Calculated properties

Formula & Space group & System & expt. & Theory & Remark & ΔEf [eV/atom] \\
\hline
Sc2BSi2 & I4/mmm & - & - & PET-OMAD-S (machine-learned potential) & - & -0.12 \\
titanium vanadium carbide (TiVC2) & P4/mmm, No. 123 & - & - & PBEsol & - & -0.71 \\
strontium silver germanide (SrAg2Ge2) & I4/mmm, No. 139 & - & - & PBEsol & - & -0.38 \\
InGaAlP3 & P3m1 & - & - & PBE & doubtful: it includes the strain energy of another functional's geometry & -0.39 \\
tantalum niobium nitride (TaNbN2) & P-6m2, No. 187 & 2:2 superlattice & - & r2SCAN & - & -1.34 \\
L12 TiPd3 & Pm-3m & - & TiPd3 (P63/mmc): formation enthalpy -260 kJ/mol (powder, direct synthesis calorimetry) & PBE & - & -0.65 \\
titanium aluminum nitride (TiAlN2) & P-4m2, No. 115 & - & - & LDA & doubtful: it includes the strain energy of another functional's geometry & -1.58 \\
yttrium boride (YB6) & Pm-3m, No. 221 & - & - & r2SCAN & - & -0.47 \\
intermetallic Nb3Al & Immm, No. 71 & - & Nb3Al (Pm-3n): formation enthalpy -77 kJ/mol, or -0.2 eV/atom (powder, 298 K, Knudsen effusion vapour pressure) & r2SCAN & - & -0.15 \\
Nb2CP MAX phase & - & - & - & SevenNet-l3i5 (machine-learned potential) & - & -0.80 \\
ZnIn2Se4 & I-4 & - & - & LDA & - & -0.55 \\
vanadium molybdenum boride (V2MoB6) & R-3m, No. 166 & - & - & PBEsol & - & -0.64 \\
intermetallic Ru2Al3 & I4/mmm, No. 139 & - & - & PBE & - & -0.70 \\
ScYAlN3 & P3m1 & - & - & MACE-MPA-0 (machine-learned potential) & - & -1.50 \\
antiperovskite Sr3NSb & Pm-3m & - & - & LAK & - & -1.02 \\
TaWGe4 & P4/mmm & - & - & PET-MAD-S 1.6 (machine-learned potential) & - & 0.01 \\
NbCo2Al & P4/mmm & - & - & LDA & - & -0.40 \\
Li3Zn2 & R-3m & - & - & PBEsol & - & -0.16 \\
cesium potassium iodide (Cs3KI4) & Pm-3m, No. 221 & - & - & PBE & - & -1.65 \\
intermetallic Cu3Ir & Pm-3m, No. 221 & - & - & r2SCAN & - & 0.10 \\
Nb4CN2 & I4/mmm, No. 139 & - & - & optB88-vdW & doubtful: it includes the strain energy of another functional's geometry & -0.99 \\
scandium indium nitride (ScInN2) & P3m1, No. 156 & - & - & PBEsol & - & -0.90 \\
CsCl-type LuAu & - & - & - & PBEsol & - & -0.86 \\
Rb6TeSe2 & Immm, No. 71 & - & - & PET-OMAD-S (machine-learned potential) & - & -1.03 \\
intermetallic TiAl2 & Cmmm, No. 65 & - & - & PBEsol & - & -0.44 \\
lithium beryllium antimonide (LiBeSb) & P4/nmm, No. 129 & - & - & PBEsol & - & -0.22 \\
sodium thallium sulfide (NaTlS2) & R-3m, No. 166 & - & - & r2SCAN & - & -0.69 \\
hafnium tungsten silicide (HfWSi) & P3m1, No. 156 & - & - & PET-MAD-S 1.6 (machine-learned potential) & - & 0.05 \\
hafnium zirconium nitride (HfZrN2) & P-6m2, No. 187 & - & - & LDA & - & -2.40 \\
Sr4Se3O & Pm-3m, No. 221 & - & - & WC & - & -2.05 \\
NiAs-type SnCu & P63/mmc, No. 194 & - & - & r2SCAN & - & 0.01 \\
Ti2MoCN2 & P3m1, No. 156 & - & - & LDA & doubtful: it includes the strain energy of another functional's geometry & -1.34 \\